V₁₂WGe₃ (space group Pmmm) / r2SCAN / calculated VBM–CBM gap 0.00 eV
Si₂(CN₂)N₂ (space group Aea2) / r2SCAN (remark: elastically unstable) / stiffness matrix element C11 174 GPa / stiffness matrix element C12 113 GPa / stiffness matrix element C13 25.5 GPa / stiffness matrix element C22 471 GPa / stiffness matrix element C23 59.7 GPa / stiffness matrix element C33 217 GPa
Cr₂ZrO₈ (space group P3̄m1) / r²SCAN+rVV10 / magnitude of C_Q(Zr) 10.6 MHz / Zr NQR frequency ν_NQR (highest line) 3.19 MHz
Hf₂P (space group Pnnm) / r2SCAN / stiffness matrix element C11 260 GPa / stiffness matrix element C12 83.9 GPa / stiffness matrix element C13 117 GPa / stiffness matrix element C22 265 GPa / stiffness matrix element C23 117 GPa / stiffness matrix element C33 229 GPa
Ni₄Zn₃Ga (space group Pmma) / r2SCAN / ω_p 5.44 eV / rms band velocity at the Fermi level 6.17 ×10⁵ m/s / ρ·λ 10.8 ×10⁻¹⁶ Ω m² / minimum plasma frequency 4.47 eV / largest principal plasma frequency 6.10 eV / product of resistivity and electron mean free path along the most favourable axis 8.23 ×10⁻¹⁶ Ω m²
Ti₄GaP (space group P4/mcc) / r2SCAN / ω_p 2.89 eV / rms band velocity at the Fermi level 3.26 ×10⁵ m/s / ρ·λ 21.2 ×10⁻¹⁶ Ω m² / minimum plasma frequency 2.27 eV / largest principal plasma frequency 3.84 eV / product of resistivity and electron mean free path along the most favourable axis 13.0 ×10⁻¹⁶ Ω m²
Cs₄CuSb₂Cl₁₂ layered double perovskite / r²SCAN+rVV10 / V/N 29.7 Å^3/atom
MgAs₂O₆ (space group P6₃/mcm) / r2SCAN / ab-plane hole mass 30 m_e / effective mass of holes in the c direction 0.93 m_e
ordered Mg₀.₈Zn₀.₂Ag (space group P4/mmm) / r2SCAN / Ag 4d PDOS per atom integrated over occupied states 9.9 / barycentre of the filled part of the Ag 4d band referenced to the Fermi energy -5.38 eV / Zn 3d PDOS per atom integrated over occupied states 10 / barycentre of the filled part of the Zn 3d band referenced to the Fermi energy -7.77 eV
ScCo2As2 (space group P4/nmm) / r2SCAN / 3d-projected local density of states at the Fermi level per eV per scandium atom 0.63 / 3d-projected local density of states at the Fermi level per eV per cobalt atom 0.61 / 4s-projected local density of states at the Fermi level per eV per arsenic atom 0.027 / 4p-projected local density of states at the Fermi level per eV per arsenic atom 0.20
Cs₃OsN₃ (space group P6₃/m) / r²SCAN+rVV10 / in-plane (ab) electron effective mass 5.3 m_e / effective mass of electrons along the crystallographic c axis 3.2 m_e
SrNb₂O₆ (space group P6₃/mcm) / r2SCAN / r²SCAN energy gap without spin-orbit interaction 4.16 eV [measured: SrNb2O6 (P21/c): band gap = 4.18 eV (powder, UV-vis diffuse reflectance absorption edge)]
LiAgNp2O2Te2 (space group P-4m2) / r²SCAN shifted to the HSE06 gap / calculated blueshift of the absorption onset from the bandgap 0.08 eV / threshold energy for direct absorption of 10 per micrometer 2.67 eV / optical absorption coefficient for vertical transitions at a wavelength of 589 nm 0.00 per μm / photovoltaic efficiency limit of a 0.5 μm film from direct optical transitions 12.6 %
Nb2Pd3S8 (space group Pbam) / r²SCAN shifted to the HSE06 gap / refractive index at 589 nm for light polarized along a 3.95 / n_b(589 nm) 3.69 / n (E ∥ c, λ = 589 nm) 4.34
Sr₃LaPd₈ (space group R3m) / r2SCAN / hyperbolic bandwidth 0.00 eV / mean interband ε″ (800–2500 nm) 25
PdGaSi (space group F4̄3m) / r2SCAN / wavelength of the dip in R(λ) 550 nm / reflectivity at the dip wavelength 44 %
BaCa₂Rh (space group Cmcm) / r2SCAN / product of resistivity and electron mean free path along the least favourable axis 31.9 ×10⁻¹⁶ Ω m²
La₆RuIr₂Br₃ (space group C2/m) / r²SCAN+rVV10 / C_abs/V of a small sphere in water (400–700 nm) 12 μm²/μm³ / C_abs/V of a small sphere in water (700–1350 nm) 8.3 μm²/μm³
Ni2Pd3Cu3 (space group Immm) / r2SCAN / spontaneous magnetization 0.22 T / spin polarisation at the Fermi level -72 %
Tl2SeS2 (space group Cmc21) / r²SCAN+rVV10 / average QTAIM atomic volume of Tl 29.5 Å^3 / average QTAIM atomic volume of Se 24.0 Å^3 / average QTAIM atomic volume of S 25.7 Å^3
Mg₃Rh₂Ga₄ (space group C2/m) / r2SCAN / stiffness matrix element C44 62.1 GPa / stiffness matrix element C55 55.1 GPa / stiffness matrix element C66 34.1 GPa / stiffness matrix element C15 11.2 GPa / stiffness matrix element C25 10.2 GPa / stiffness matrix element C35 -13.8 GPa
RbLaTiO₄ (space group P4/nmm) / r²SCAN shifted to the HSE06 gap / threshold energy for direct absorption of 1 per micrometer 4.26 eV / calculated blueshift of the absorption onset from the bandgap 0.20 eV / threshold energy for direct absorption of 10 per micrometer 5.33 eV / optical absorption coefficient for vertical transitions at a wavelength of 589 nm 0.00 per μm / photovoltaic efficiency limit of a 0.5 μm film from direct optical transitions 0.0 %
Ti5ZnGa3 (space group P63/mcm) / r2SCAN / ω_p 1.98 eV / rms band velocity at the Fermi level 1.91 ×10⁵ m/s / ρ·λ 26.7 ×10⁻¹⁶ Ω m² / minimum plasma frequency 1.35 eV / largest principal plasma frequency 2.84 eV / product of resistivity and electron mean free path along the most favourable axis 14.2 ×10⁻¹⁶ Ω m²
Ba2AgAu3As4 (space group P-4m2) / r2SCAN / density of electronic states at ε_F 0.41 per eV per atom